Calculated properties

According to revTPSS, AlVC₂ (space group P3m1) has a calculated energy gap of 0.00 eV. At the GGA-PBE level, ZnTiIr₂ (space group Fm3̄m) (-1.6% biaxial strain in the (111) plane) shows a volume per atom of 14.1 Å³/atom. At the r2SCAN+rVV10 level, HfZrS₂Se₂ (space group Pm) shows a lowest optical phonon frequency at Γ (imaginary shown as negative) of 64.90 1/cm. According to PET-OMAD-S (machine-learned potential), AgBr (space group Fm3̄m) (on the lattice of AgCl) has a G_VRH of 10.71 GPa, an aggregate Young's modulus Y (VRH) of 30.93 GPa, a C11 of 153.1 GPa, a C12 of 61.26 GPa, a C44 of 1.37 GPa and a Poisson's ratio (Hill) of 0.444. When unstrained AgBr (rock salt, Fm-3m) is measured, the shear modulus is 8.89 GPa (298 K, Hill average of single-crystal constants, ultrasonic pulse) and the Poisson's ratio is 0.399 (single crystal, 300 K, Hill average of measured single-crystal constants, ultrasonic pulse). At the GGA-PBEsol level, Ni3Fe (space group R-3m) (-1.2% uniaxial strain along [0001]) shows a density of electronic states g(E) within roughly 0.2 eV on either side of the Fermi level of 1.183 states/eV per atom, a ⟨v_F⟩ of 2.761 10⁵ m/s, a spin polarization P close to the Fermi level of -68.22 %, a max. atomic spin moment m_s of 2.467 μB, a ΔE vs. the undeformed cell of 2.015 meV per atom and a tension-positive uniaxial stress of -4.795 GPa. In the lab, unstrained Ni3Fe (Cu3Au type (L1_2), Pm-3m) shows an ordered moment of 2.97 μB (for Fe, 298 K, neutron diffraction and magnetization). According to GGA-PBEsol, Pt2GeSi (space group Pmc21) (+1.5% biaxial strain in the (001) plane) has a calculated energy gap of 0.00 eV. According to PET-OMat-S (machine-learned potential), Ru₂PtNi₉ (space group P4/mmm) has a C44 of 122.4 GPa. At the PET-OMat-S (machine-learned potential) level, a two-dimensional crystal of VS₂ shows a lowest optical phonon frequency at Γ (imaginary shown as negative) of 198.1 1/cm. At the PBE+D2 level, a two-dimensional crystal of MnI₂ (remark: not the ground state) shows a net magnetization of 1.67 Bohr magnetons per atom. According to GGA-PBEsol, GeSi2N4 (space group Pm) (at 10 GPa) has a volume per atom of 10.7 Å³/atom. According to PET-OMat-S (machine-learned potential), GaB₂Al₃P₆ (space group P31m) has a volume per atom of 17.5 Å³/atom. According to GGA-PBEsol, chalcopyrite CuAlSe₂ (space group I4̄2d) has a lattice constant a of 5.562 Å, a unit-cell edge length c of 11.04 Å, a D_calc of 4.835 g/cm3 and an avg. NN distance r_NN of 2.398 Å. In the lab, CuAlSe2 (I-42d) shows a = 5.606, c = 10.901 Å (chalcopyrite) and a density of 4.7 g/cm³ (chalcopyrite). According to GGA-PBE, rutile WO₂ (space group P4₂/mnm) has a volume per atom of 11.3 Å³/atom. Experiment gives WO2 (P21/c) a volume of 11.09 Å³/atom (diffraction). At the B3LYP level, Li₄AgBr₅ (space group I4/mmm) (at 0.5 GPa) shows a calculated energy gap of 3.34 eV. According to GGA-PBE, Tl2SnPbI6 (space group P4/m) has a volume per atom of 46.5 Å³/atom. According to GGA-PBEsol, Hf2ZrNbN4 (space group Cmmm) has a lowest optical phonon frequency at Γ (imaginary shown as negative) of 109.0 1/cm. At the GGA-PBEsol level, ScInO₃ (space group R3̄) shows an E_f of -2.56 eV/atom. At the GGA-PBE level, K₅ClBr₄ (space group I4/mmm) shows an E_f of -1.86 eV/atom. According to vdW-DF, gamma′-Ni₃Al (space group Pm3̄m) has a lowest optical phonon frequency at Γ (imaginary shown as negative) of 185.5 1/cm. According to r²SCAN, antifluorite Li2S (space group Fm-3m) (+1.2% biaxial strain in the (110) plane) has a calculated energy gap of 3.83 eV. At the r2SCAN+rVV10 level, Na₄RuPtSb₄ (space group C2/m) shows a volume per atom of 24.8 Å³/atom. According to GGA-PBE, D022 VAl₃ (remark: doubtful) has a density of electronic states g(E) within roughly 0.2 eV on either side of the Fermi level of 0.190 states/eV per atom. According to GGA-PBEsol, In₂Ga₂PAs₃ (space group R3m) has a volume per atom of 24.7 Å³/atom. According to r²SCAN, Sn₂Si₃CGe₄ (space group Imm2) (+1% biaxial strain in the (001) plane) has a lattice constant a of 3.918 Å, a length of lattice vector b of 3.977 Å, a unit-cell edge length c of 27.77 Å, a D_calc of 4.790 g/cm3, an avg. NN distance r_NN of 2.371 Å and a shortest C nearest-neighbour distance of 2.142 Å.